Simulation summary

Compound  Space group  Case  Method  Remark  Result  measured
CoPt  P63/mmc  spins alternating (0001) planes  DFT-LDA  -  density of states within about 0.4 eV of the Fermi level 1.488 states/eV per atom; largest spin moment on one atom 1.800 μB  CoPt (P4/mmm): ordered moment 1.7 μB (powder, for Co, neutron diffraction)
Pd5In3  Pbam  -  DFT-LDA  -  density of states within about 0.4 eV of the Fermi level 0.345 states/eV per atom  -
trigonal Ti2Nb3WN6  P3m1  -  DFT (PBEsol)  -  density of states within about 0.4 eV of the Fermi level 0.445 states/eV per atom  -
trigonal InVC2  P3m1  P3m1 chemical order, 20% hetero-pairs  r2SCAN meta-GGA  doubtful: a label or description may not fit the structure that was computed  density of states within about 0.4 eV of the Fermi level 0.326 states/eV per atom  -
orthorhombic RuCu3Al8  C222  (010) biaxial strain, ε = +2%  DFT (PBE)  -  density of states within about 0.4 eV of the Fermi level 0.404 states/eV per atom  -
trigonal WSi3C4  P3m1  under biaxial strain of +2.25% in the (0001) plane, other dimensions fixed  DFT (PBE)  -  density of states within about 0.4 eV of the Fermi level 0.197 states/eV per atom; energy relative to the unstrained cell 17.96 meV/atom; mean in-plane stress, positive in tension 10.96 GPa  -
monoclinic WO2  P21/c  -  r2SCAN meta-GGA  -  density of states within about 0.4 eV of the Fermi level 0.172 states/eV per atom  -
trigonal Li6Pb5Al  P3m1  keeping the Li6In5Al lattice  DFT (PBE)  -  density of states within about 0.4 eV of the Fermi level 0.285 states/eV per atom  -